{"formula": "Ag1 Al3 Ga4(010) surface", "sg": "#12", "case": "t_film = 5.8 Å", "xc": "HSE06 hybrid DFT", "theoretical E_gap [eV]": 0.00}
{"formula": "orthorhombic perovskite SrNbO3(001) surface", "case": "t_film = 8.5 Å", "xc": "HSE06 hybrid DFT", "electron work function [eV]": 2.70}
{"formula": "Cu1 Nb5(101) surface", "sg": "#123", "case": "t_film = 12.4 Å", "xc": "r2SCAN meta-GGA", "average distance from each atom to its closest neighbor [angstrom]": 2.718, "z_max − z_min of the slab's atomic positions [angstrom]": 11.10, "shortest interatomic contact [angstrom]": 2.591}
{"formula": "rhombohedral diantimony tritelluride", "sg": "#166", "case": "gold substituting for antimony, 1 out of 14", "xc": "HSE06+D3(BJ)", "remark": "doubtful: the k-mesh, or the interpolation on it, may be too coarse", "theoretical largest E_g near the Fermi energy [eV]": 0.303, "expt.": "undoped Sb2Te3 (tetradymite, R-3m): band gap = 0.3 eV (298 K)"}
{"formula": "zinc-blende indium monophosphide", "sg": "#216", "xc": "r2SCAN meta-GGA", "formation energy per atom [eV per atom]": -0.38, "expt.": "formation enthalpy = -75 kJ/mol (298 K, thermochemical tables)"}
{"formula": "N5 Ta1 Y4(110) surface", "sg": "#79", "case": "t_film = 15.8 Å", "xc": "PET-OMat-S (machine-learned potential)", "surface energy γ [J m-2]": 1.40}
{"formula": "La2OS2", "case": "(010) film, about 8 Å thick (on the ordered crystal's own axes), with Se for the outermost S", "xc": "HISS", "electron affinity [eV]": 2.72}
{"formula": "Al3 Cu1 Y3", "sg": "#2", "case": "neutral vacancy on the copper sublattice, 28 atoms per supercell", "xc": "r2SCAN meta-GGA", "near-Fermi-level density of states (DOS, window half-width ≈ 0.4 eV) [states/eV per atom]": 0.784}
{"formula": "IrNi6Cu5", "sg": "Immm", "xc": "DFT (PBEsol)", "near-Fermi-level density of states (DOS, window half-width ≈ 0.4 eV) [states/eV per atom]": 1.251, "spin polarization ratio near the Fermi energy [%]": -13.09, "maximum spin magnetic moment on a single atom [Bohr magnetons]": 0.213}
{"formula": "Pd1 Ru4 Si5(110) surface", "sg": "#123", "case": "t_film = 8.3 Å", "xc": "DFT (PBEsol)", "near-Fermi-level density of states (DOS, window half-width ≈ 0.2 eV) [states/eV per atom]": 0.420}
{"formula": "16H polytype of cadmium diiodide", "sg": "#186", "case": "free-standing 2D crystal, 1 layer thick", "xc": "r2SCAN+rVV10", "electron affinity [eV]": 3.76}
{"formula": "Al1 C1 Nb1 Zr1", "sg": "#187", "case": "neutral vacancy on the carbon sublattice, relative to the pure elements, supercell of 32 atoms", "xc": "DFT-LDA", "remark": "doubtful: it includes the strain energy of another functional's geometry", "defect formation energy [eV]": 3.47}